Calculated properties

Q: What does HSE06+D3(BJ) give for Se5 Sn3 Te1 (R3, #146)?
A: The theoretical energy band gap is 0.94 eV.

Q: What does GW (G₀W₀@r2SCAN) give for 2H-YCuO2 (-3% biaxial strain parallel to (0001))?
A: The theoretical minimum direct energy gap is 3.693 eV and the 50th-percentile optical transition energy is 7.958 eV.

Q: What does GFN1-xTB (tight binding) give for C1 N4 Si2 (Aea2, #41) (-4.5% biaxial strain parallel to (010))?
A: The volume per atom is 13.4 Å³ per atom.

Task: estimate the optB88-vdW result for kotulskite (palladium monotelluride) (P6_3/mmc, #194).
Answer: C13 70.50 GPa, C33 128.9 GPa, C44 20.75 GPa, ν_VRH 0.397, longitudinal sound speed in the polycrystalline material 3.751 km s⁻¹ and shear sound speed (polycrystalline) 1.551 km s⁻¹

Task: estimate the DFT (PBEsol) result for uranium trisilicide (USi3) (Pm-3m, #221) (+0.5% biaxial strain parallel to (001)).
Answer: average DOS within approximately ±0.2 eV of the Fermi level 0.779 states/eV per atom, average Fermi velocity 4.345 10⁵ m/s, energy relative to the unstrained structure 0.733 meV atom⁻¹ and direction-averaged in-plane stress σip (positive for tension) 1.446 GPa

Q: What does WC give for CuAlTe2 (R3m)?
A: The average DOS within approximately ±0.2 eV of the Fermi level is 0.108 states/eV per atom.

Q: What does BEEF-vdW give for NbRh (P2/m)?
A: The spectral reflectance at 589 nm is 61.50 %, the n(589 nm) is 3.367, the extinction coefficient k at 589 nm is 3.989, the n(193 nm) is 0.925 and the extinction coefficient k at 193 nm is 2.779.

Task: estimate the rVV10 result for C4H8N2O3 (P2_1, #4) (P = 2 GPa).
Answer: electron band mass 3.41 m_e

Q: What does hybrid DFT (HSE06) give for ordered Co3Al2.5Ga1.5 (Pm, #6) (remark: doubtful: it includes the strain energy of another functional's geometry)?
A: The ΔEf is -0.20 eV atom⁻¹.

Task: estimate the r2SCAN-L result for body-centered cubic molybdenum (-0.75% biaxial strain parallel to (111)).
Answer: volume per atom 15.7 Å³ per atom
In experiments on unstrained Mo (Im-3m), the volume is 15.59 Å³/atom (diffraction).

Task: estimate the hybrid DFT (HSE06) result for TiTaNiAl5 (P2).
Answer: theoretical energy band gap 0.00 eV

Q: What does SevenNet-l3i5 (machine-learned potential) give for IrCo6Pt5 (Cmmm)?
A: The lowest optical phonon frequency at Γ (imaginary shown as negative) is 32.34 1/cm.

Task: estimate the hybrid DFT (HSE06) result for Ba2 La1 O6 Sb1 (Fm-3m, #225).
Answer: theoretical energy band gap 5.90 eV

Task: estimate the v2-sregTM result for Sr2LuInTe4 (P2/m).
Answer: spectral reflectance at 589 nm 32.11 %, n(589 nm) 3.494, extinction coefficient k at 589 nm 0.623, n(193 nm) 0.993 and extinction coefficient k at 193 nm 1.918

Task: estimate the hybrid DFT (HSE06) result for CsAlS2 (C2/c).
Answer: theoretical energy band gap 4.50 eV

Task: estimate the DFT (PBEsol) result for Co1 Ni1 Pt1 Si3 (Pmm2, #25) (ε_[100] = -2.4%, uniaxial).
Answer: volume per atom 13.4 Å³ per atom

Q: What does DFT (PBEsol) give for Au1 Ca2 Co3 (R-3m, #166)?
A: The ΔEf is -0.08 eV atom⁻¹.

Task: estimate the MACE-MPA-0 (machine-learned potential) result for La2 Ni1 O4 (I4/mmm, #139) (remark: not the ground state).
Answer: volume per atom 13.6 Å³ per atom
As measured, it has a volume of 13.61 Å³/atom (diffraction).

Task: estimate the WC result for Cd2 Mg2 Se3 Te1 (Pm, #6) (remark: doubtful: it includes the strain energy of another functional's geometry).
Answer: ΔEf -0.79 eV atom⁻¹

Task: estimate the DFT (PBEsol) result for As2 Ca1 Cr1 Ni1 (I-4m2, #119) (120° spiral spin structure).
Answer: volume per atom 16.9 Å³ per atom

Task: estimate the DFT (LDA) result for BaMgC2N4 (R-3m) (remark: doubtful: it includes the strain energy of another functional's geometry).
Answer: ΔEf -0.72 eV atom⁻¹

Q: What does DFT (PBEsol) give for Co5 Mo1 Pt6 (Immm, #71)?
A: The volume per atom is 13.2 Å³ per atom.

Task: estimate the MS-PBEl result for Mn2 S6 Ta1 (C2/m, #12) (in the ferromagnetic phase).
Answer: net spin moment 0.58 Bohr magnetons per atom

Q: What does DFT (PBEsol) give for Ge1 O2 Sr2 Te2 (C2/m, #12)?
A: The theoretical energy band gap is 0.51 eV.